Crystal	Symmetry	Case	experiment	Functional	Remark	Result
inverse perovskite Ti3InN	-	+2.25% [110] uniaxial strain, lateral dimensions fixed	-	SevenNet-0+D3(BJ) (machine-learned potential)	without LO-TO splitting	highest phonon wavenumber at q = 0 (without LO–TO splitting) 323 cm-1
tetragonal zirconium oxide sulfide	P4/nmm, tetragonal	+0.75% equibiaxial strain in (001)	-	DFT (PBEsol)	-	calculated minimum direct band gap 0.749 eV
rhombohedral Al1 Ga1 Mg1 O4	R3m, rhombohedral	P = 9 GPa	-	DFT (PBEsol)	-	direction-averaged hole mass m_h (harmonic mean) 1.062 m_e
tetragonal tantalum heminitride	I4_1/amd, tetragonal	-	-	DFT (LDA)	-	V/N 12.8 Å^3/atom
tetragonal Mg1 S2 Sn1	P4mm, tetragonal	-	-	HSE06@PBE	-	calculated VBM–CBM gap 1.30 eV
cubic Hf1 O6 Pb1 Sr2	Fm-3m, cubic	lattice fixed to that of Sr2HfFeO6	-	DFT (LDA)	-	calculated VBM–CBM gap 4.31 eV
B3P2Sb	Imm2	-	-	DFT (PBE)	-	density ρ 4.381 g/cc; mean nearest-neighbour distance 2.006 Å; a-axis lattice constant 3.372 Å; lattice parameter b 10.13 Å; unit cell dimension c 4.798 Å; average distance from the B site to its 4 nearest neighbors 2.078 Å
trigonal Hg1 S2 Zn1	P3m1, trigonal	P3m1-type order, 12% pairs of dissimilar atoms	-	PET-OMat-S (machine-learned potential)	-	V/N 23.4 Å^3/atom
body-centered cubic columbium	-	+0.75% equibiaxial strain in (001)	unstrained Nb (Im-3m): volume 18.56 Å³/atom (diffraction)	DFT (PBEsol)	-	V/N 17.6 Å^3/atom
hcp osmium	-	-	C13 217.8 GPa (single crystal, 300 K), C33 819.9 GPa (single crystal, 300 K), C44 270 GPa (single crystal), Poisson's ratio 0.25 (hcp, 298 K, annealed), longitudinal speed of sound 5750 m/s (polycrystal, 293 K), transverse speed of sound 3340 m/s (hcp)	DFT (r2SCAN)	-	c13 244.6 GPa; c33 887.4 GPa; c44 269.6 GPa; ν (Hill average) 0.239; longitudinal wave speed c_L in a polycrystal 5.995 km s⁻¹; polycrystalline transverse sound velocity 3.511 km s⁻¹
hexagonal Co3 Ni5 Ru2	P-6m2, hexagonal	-	-	DFT (PBE)	-	calculated VBM–CBM gap 0.00 eV
Eu6Ag23P	Fm-3m	-	-	PBE+U	-	calculated k-mesh bandgap (can be wider than the actual bandgap, values under 0.1 eV given as 0) 0.00 eV
Rh3Pb2Se2	R-3m	-	-	SCAN	-	density of states within about 0.2 eV of the Fermi energy 0.415 states/eV per atom
tetragonal yttrium oxide chloride	P4/nmm, tetragonal	-	-	DFT (PBE)	without LO-TO splitting	highest phonon wavenumber at q = 0 (without LO–TO splitting) 504 cm-1
monoclinic Bi1 La1 Lu2 O6	Pm, monoclinic	lattice fixed to that of LaYLu2O6	-	DFT (PBE)	-	mean nearest-neighbour distance 2.265 Å; average distance from the Bi site to its 7 nearest neighbors 2.439 Å
tetragonal Cd2 Pt1 Zn1	P4/mmm, tetragonal	-	-	DFT (LDA)	-	V/N 16.7 Å^3/atom
β-SrCN2	R-3m	-	-	MACE-MPA-0 (machine-learned potential)	without LO-TO splitting	highest phonon wavenumber at q = 0 (without LO–TO splitting) 1985 cm-1
vacancy-ordered double perovskite cesium chlorostannate	Fm-3m, cubic	-2% equibiaxial strain in (110)	unstrained Cs2SnCl6 (Fm-3m): volume 30.97 Å³/atom (diffraction)	PET-OMAD-S (machine-learned potential)	-	V/N 30.0 Å^3/atom
tetragonal silver aluminium oxide	P4/mmm, tetragonal	lattice fixed to that of AuAlO2	-	PBE+D3(BJ)	-	mean nearest-neighbour distance 2.015 Å; average distance from the Ag site to its 8 nearest neighbors 2.643 Å
rhombohedral In1 Se1 Te1 Y1	R3m, rhombohedral	-	-	SevenNet-l3i5 (machine-learned potential)	-	lowest optical phonon frequency at Γ (imaginary shown as negative) 39.69 cm-1
CuSnO2	P4mm	-	-	DFT (LDA)	-	lowest optical phonon frequency at Γ (imaginary shown as negative) 152.5 cm-1
tetragonal Ba1 Mg1 Mn1 Sn2	P4/nmm, tetragonal	-	-	DFT (PBE)	-	a-axis lattice constant 4.828 Å; unit cell dimension c 23.90 Å
tetragonal Bi2 Fe1 O6 Ru1	P4/mmm, tetragonal	-	-	DFT (LDA)	doubtful: it includes the strain energy of another functional's geometry	heat of formation -1.18 eV/atom
monoclinic In1 Sb3 Se1 Te5	Cm, monoclinic	-	-	r2SCAN+D3(BJ)	doubtful	density of states within about 0.2 eV of the Fermi energy 0.160 states/eV per atom
rhombohedral Si9 Sn1	R3m, rhombohedral	lattice fixed to that of GeSi9	-	SCAN	-	density of states within about 0.2 eV of the Fermi energy 0.065 states/eV per atom
rhombohedral Lu1 S1 Se1 Tl1	R3m, rhombohedral	-	-	DFT (r2SCAN)	doubtful: it includes the strain energy of another functional's geometry	heat of formation -1.65 eV/atom
tetragonal Ga2 P1 Sb1	P-4m2, tetragonal	+1% equibiaxial strain in (001)	-	DFT (PBEsol)	-	V/N 24.4 Å^3/atom
Re2SSeTe2	P3m1	-	-	r2SCAN+rVV10	-	V/N 21.8 Å^3/atom
vanadium(IV) telluride	-	two-dimensional crystal, biaxial in-plane strain ε = +3%	-	DFT (LDA)	doubtful	density of states within about 0.2 eV of the Fermi energy 0.816 states/eV per atom; strain energy 14.15 meV atom⁻¹
monoclinic C5 Nb3 W3	Cm, monoclinic	-	-	DFT (r2SCAN)	-	V/N 11.7 Å^3/atom
rhombohedral Bi1 Cl12 Cs4 Ta1	R-3m, rhombohedral	+0.5% equibiaxial strain in (0001)	-	r2SCAN+D3(BJ)-ATM	-	direction-averaged hole mass m_h (harmonic mean) 2.740 m_e; strain energy 0.112 meV atom⁻¹; mean in-plane normal stress in the tension-positive convention 0.111 GPa
orthorhombic Ge3 K1 P3	Pmc2_1, orthorhombic	-	-	DFT (PBE)	-	calculated VBM–CBM gap 1.23 eV